Computed values

PET-MAD-S 1.6 (machine-learned potential) gives ordered In0.75Ga0.25P0.5Sb0.5 in Pmm2, No. 25 (remark: without LO-TO splitting) a top optical phonon of 306 cm-1.

PET-OMAD-S (machine-learned potential) predicts that Ir2GeSb in Pmc21 (remark: without LO-TO splitting) has a top optical phonon of 266 cm-1.

r²SCAN predicts that SrLi2GeS2Se2 in C2 (-2% biaxial strain in the (001) plane) (remark: without LO-TO splitting) has a top optical phonon of 403 cm-1.

BLYP predicts that RbAgCaH4 in I4mm (remark: without LO-TO splitting) has a top optical phonon of 1488 cm-1.

GGA-PBEsol predicts that TaFePtPd in I-4m2, No. 119 ((001) in-plane biaxial strain of +1%) (remark: without LO-TO splitting) has a top optical phonon of 186 cm-1.

GGA-PBEsol gives TaNb2N3 in R32, No. 155 (remark: without LO-TO splitting) a top optical phonon of 575 cm-1.

GGA-PBEsol gives BaAuSn in P6_3/mmc, No. 194 ((11-20) in-plane biaxial strain of +1.5%) (remark: without LO-TO splitting) a top optical phonon of 155 cm-1.

MACE-MPA-0 (machine-learned potential) gives B20 CoSi in P2_13, No. 198 (uniaxially strained by -1.5% along [111]) (remark: without LO-TO splitting) a top optical phonon of 426 cm-1. In experiments on unstrained CoSi (P213), the highest zone-centre phonon is 420 cm⁻¹ (single crystal, infrared reflectivity).

GGA-PBEsol gives Co3TlAl2 in P4/mmm, No. 123 (constrained to the Co3GeAl2 lattice) (remark: without LO-TO splitting) a top optical phonon of 456 cm-1.

PET-OMat-S (machine-learned potential) gives CaO2 in Cmcm, No. 63 (constrained to the SrO2 lattice) (remark: without LO-TO splitting) a top optical phonon of 825 cm-1.

r²SCAN predicts that Y3PdAg2 in P4/mmm, No. 123 (under an applied pressure of 1.5 GPa) (remark: without LO-TO splitting) has a top optical phonon of 165 cm-1.

HSE06 predicts that Ag2CdSiSSe3 in Cm, No. 8 ((001) plane strained biaxially by +2%, remaining dimensions unchanged) (remark: without LO-TO splitting) has a top optical phonon of 462 cm-1.

r²SCAN gives Li2ZrO3 in C2/c, No. 15 (remark: without LO-TO splitting) a top optical phonon of 683 cm-1.

GGA-PBEsol predicts that SnGe4Si in Imm2, No. 44 (remark: without LO-TO splitting) has a top optical phonon of 360 cm-1.

PET-OMat-S (machine-learned potential) predicts that Sc2TiTe4 in Cmmm (remark: without LO-TO splitting) has a top optical phonon of 227 cm-1.

r²SCAN predicts that LiAgPb2I6 in R3, No. 146 (remark: without LO-TO splitting) has a top optical phonon of 164 cm-1.